PBEsol gives Se-site Cl in zincblende cadmium selenide (1 in 16) a lattice constant a of 6.114 Å, a mean distance from the doped site to its 4 nearest neighbours of 2.786 Å and a change in volume per atom of 1.187 %. PBEsol gives TiS [P-6m2] (remark: doubtful) a density of states within about 0.2 eV of the Fermi level of 0.189 states/eV per atom. When bulk LiTaO3 (R3c) is measured, the band gap is 4.5 eV (UV absorption edge). HSE06@PBE gives the (11-20) facet of ferroelectric lithium tantalate [R3c, rhombohedral] (10.4 Å film) a calculated band gap of 5.3 eV. PBEsol predicts that CoMoSi [F-43m, cubic] (remark: doubtful) has a density of states within about 0.4 eV of the Fermi level of 1.066 states/eV per atom and a spin polarisation near the Fermi level of 22.08 %.